HSE06 hybrid DFT run on LiGaSi2N4 (space group No. 36) finished: computed bandgap = 5.05 eV
r2SCAN meta-GGA run on NaMnF3 (space group No. 1) finished: V/N = 13.1 Å³ per atom [expt.: NaMnF3 (Pnma): volume 12.76 Å³/atom (diffraction)]
r2SCAN meta-GGA run on Co5Ni3B7 (space group Pmm2) finished: largest atomic magnetic moment = 0.93 μ_B, volume magnetization μ_0M = 0.00 T, modulus of the electron spin polarization P(E_F) = 0.0 %, energy gain of the FM state over the most stable alternative spin configuration = -22 meV per magnetic atom
HSE06 hybrid DFT run on Rb2NiP2 (space group No. 63) finished: computed bandgap = 1.90 eV
HSE06 hybrid DFT run on K3YIr2O9 (space group No. 164) finished: V/N = 13.1 Å³ per atom
DFT (PBE) run on Ac2Co17 (space group No. 166) finished: density = 9.36 g cm⁻³, ΔE vs. competing phases = 42 meV/atom, atomization energy per atom = 4.85 eV per atom, DOS at E_F = 1.26 per eV per atom
r2SCAN meta-GGA run on LiNi5Si2 (space group R-3m) finished: enthalpy of formation = -0.43 eV per atom
DFT (PBE) run on BaAuSn (space group P-62m) finished: density = 8.28 g cm⁻³, ΔE vs. competing phases = 37 meV/atom, atomization energy per atom = 3.37 eV per atom, DOS at E_F = 0.47 per eV per atom
DFT (PBE) run on MgMnGe (space group P4/nmm) finished: enthalpy of formation = 0.00 eV per atom
r2SCAN meta-GGA run on K2Cr3S4 (space group No. 8) finished: V/N = 24.0 Å³ per atom
r²SCAN+rVV10 run on CuH2F4 (space group No. 14) finished: enthalpy of formation = -1.73 eV per atom
r2SCAN meta-GGA run on LiHfPtAl (space group F-43m) finished: density = 10.88 g cm⁻³, atomization energy per atom = 5.25 eV per atom